First-principles data

Q: What does r2SCAN give for LaPdGe₂Si (No. 107) ((100) plane strained biaxially by -2%)?
A: The DOS within ~0.2 eV of EF is 0.261 states/eV per atom and the avg. in-plane stress (+ = tension) is -3.221 GPa.

Task: estimate the LDA result for tetragonal perovskite KNbO₃.
Answer: lowest optical phonon frequency at Γ (imaginary shown as negative) -87.92 1/cm

Task: estimate the PBEsol result for ordered Sc₀.₅Al₀.₅N (No. 166).
Answer: atomic volume 10 A^3/atom

Task: estimate the r2SCAN result for CsGeP (No. 156).
Answer: calculated smallest valence-to-conduction band gap at the same k-point 0.606 eV

Q: What does HSE06+D3(BJ) give for PtNiO4 (C2/m)?
A: The calculated smallest valence-to-conduction band gap at the same k-point is 1.501 eV.

Q: What does LDA give for ordered Hg₀.₂Zn₀.₈Te (No. 156)?
A: The atomic volume is 29 A^3/atom.

Task: estimate the r²SCAN+D3(BJ) result for ordered GaTe₀.₁₂₅Se₀.₈₇₅ (No. 156).
Answer: lowest optical phonon frequency at Γ (imaginary shown as negative) 11.92 1/cm

Task: estimate the PET-OMat-S (machine-learned potential) result for Ta₅NbN₆ (No. 189).
Answer: atomic volume 11 A^3/atom

Task: estimate the PBEsol result for TaMoAuPt (No. 47).
Answer: B0 257 GPa

Q: What does PBEsol give for alpha-ThSi2-type LaGe₂?
A: The lowest optical phonon frequency at Γ (imaginary shown as negative) is 56.21 1/cm, the phonon resistivity ρph perpendicular to c at T = 300 K is 45.89 μΩ cm, the 300 K lattice-scattering resistivity along c is 25.47 μΩ cm, the total EPC strength λ is 0.643 and the electron mean free path λ (300 K) is 5.022 nm.
Measurements on LaGe2 (phase not stated) find a resistivity of 87 μΩ cm (298 K).

Task: estimate the PET-OMat-S (machine-learned potential) result for MgY₂GeO₆ (No. 148).
Answer: B0 123 GPa

Q: What does PBEsol give for ordered HgS₀.₇₅Te₀.₂₅ (No. 8)?
A: The calculated energy band gap is 0.0 eV.

Task: estimate the SCAN result for SrAg₂O₂ (No. 164).
Answer: DOS within ~0.2 eV of EF 0.405 states/eV per atom

Q: What does HSE06 give for Pb₄SnS₅ (No. 166) (in the Pb₄SnSe₅ lattice)?
A: The calculated smallest valence-to-conduction band gap at the same k-point is 0.981 eV.

Q: What does Stillinger-Weber (force field) give for Cd₇S₄Te₃ (No. 44)?
A: The Debye temperature from elastic wave velocities is 249.5 K.

Task: estimate the r2SCAN result for BaPdO₃ (No. 186).
Answer: lattice constant a 5.719 Å, c 5.333 Å, crystal density 6.415 g/cm³, average nearest-neighbor distance ⟨dNN⟩ 2.166 Å and smallest separation between any palladium atom and another atom 2.011 Å

Task: estimate the HSE06 result for AlSiTe3 (P-31m) (on the lattice of InSiTe3).
Answer: calculated smallest valence-to-conduction band gap at the same k-point 1.873 eV

Task: estimate the PBEsol result for ordered In₀.₅Al₀.₅S (No. 9) (in the InAlSe₂ lattice).
Answer: average nearest-neighbor distance ⟨dNN⟩ 2.445 Å and ⟨dNN⟩ (S site, 2-fold coordination) 2.301 Å

Task: estimate the r2SCAN result for InGa₃Sb₂As₂ (No. 25).
Answer: crystal density 5.484 g/cm³, average nearest-neighbor distance ⟨dNN⟩ 2.550 Å, lattice constant a 4.233 Å, cell length b 8.518 Å, c 6.023 Å and mean separation ⟨d⟩ between arsenic and its 4 closest neighbors 2.545 Å

Task: estimate the HSE06 result for ZrPd₂Cd (No. 225) (in the ZrPd₂In lattice).
Answer: DOS within ~0.2 eV of EF 0.501 states/eV per atom and average band velocity magnitude at EF 6.293 10⁵ m/s

Task: estimate the HSE06 result for K₃AuI₂ (No. 139).
Answer: Debye temperature from elastic wave velocities 119.3 K

Q: What does r2SCAN give for K₂CdSnBr₆ (No. 146)?
A: The lowest optical phonon frequency at Γ (imaginary shown as negative) is 34.38 1/cm, the direction-averaged optical dielectric constant is 3.933 and the directionally averaged long-wavelength refractive index is 1.983.

Q: What does LDA give for Zr₂AgAl (No. 47)?
A: The DOS within ~0.2 eV of EF is 0.863 states/eV per atom and the average band velocity magnitude at EF is 4.032 10⁵ m/s.

Q: What does PBEsol give for FePtCoNi5 (P4/mmm)?
A: The DOS within ~0.2 eV of EF is 1.143 states/eV per atom, the electron spin polarization in an energy window around EF is -65.59 % and the max. atomic spin moment ms is 2.848 μ_B.

Q: What does evGW0@r²SCAN give for Ag₃PS₄ (No. 121)?
A: The calculated smallest valence-to-conduction band gap at the same k-point is 2.474 eV.
In experiments on Ag3PS4 (Pmn21), the optical gap is 2.43 eV (at room temperature, by diffuse reflectance).

Task: estimate the HSE12s result for Ta₃C₂P (No. 194) (in the Zr₃C₂P lattice).
Answer: DOS within ~0.4 eV of EF 0.441 states/eV per atom

Q: What does PET-OMat-S (machine-learned potential) give for MoB₃ (No. 12)?
A: The G_VRH is 187.4 GPa, the E_VRH is 457.1 GPa, the isotropic Poisson ratio (VRH) is 0.220, the polycrystalline longitudinal elastic wave velocity vl is 9.179 km/s, the polycrystalline transverse sound velocity is 5.501 km/s and the Debye temperature from elastic wave velocities is 884.1 K.

Task: estimate the optPBE-vdW result for HfV2S2Se3Te (Cm).
Answer: atomic volume 23 A^3/atom

Task: estimate the PBEsol result for ordered Mg₀.₇₅Zn₀.₂₅O (No. 12) (pressurized to 3 GPa).
Answer: atomic volume 9 A^3/atom

Q: What does r2SCAN give for MgSe (No. 36)?
A: The lattice constant a is 4.223 Å, the cell length b is 7.313 Å, the c is 6.813 Å, the crystal density is 3.260 g/cm³, the average nearest-neighbor distance ⟨dNN⟩ is 2.574 Å and the mean separation ⟨d⟩ between magnesium and its 4 closest neighbors is 2.576 Å.
Experimentally, MgSe (phase not stated) has a density of 4.21 g/cm³.

Task: estimate the HSE06 result for Mg3Hg2Te5 (R3m) (at 4 GPa).
Answer: calculated energy band gap 1.5 eV

Q: What does PBEsol give for Al₂O₃ (No. 148)?
A: The elastic tensor component C33 is 338.8 GPa, the elastic tensor component C44 is 96.08 GPa, the isotropic Poisson ratio (VRH) is 0.228, the polycrystalline longitudinal elastic wave velocity vl is 9.980 km/s, the polycrystalline transverse sound velocity is 5.923 km/s and the Debye temperature from elastic wave velocities is 938.9 K.
As measured, Al2O3 (phase not stated) has a Poisson's ratio of 0.25 (reinforcement particles) and a transverse speed of sound of 6.4025 km/s (polycrystal, 194.65 K, ultrasonic). As measured, Al2O3 (α, R-3c) has a longitudinal speed of sound of 11.2 km/s. As measured, Al2O3 (α-Al2O3, R-3c) has a Debye temperature of 1038.1 K (300 K, from elastic constants, Hill average of single-crystal constants, ultrasonic pulse).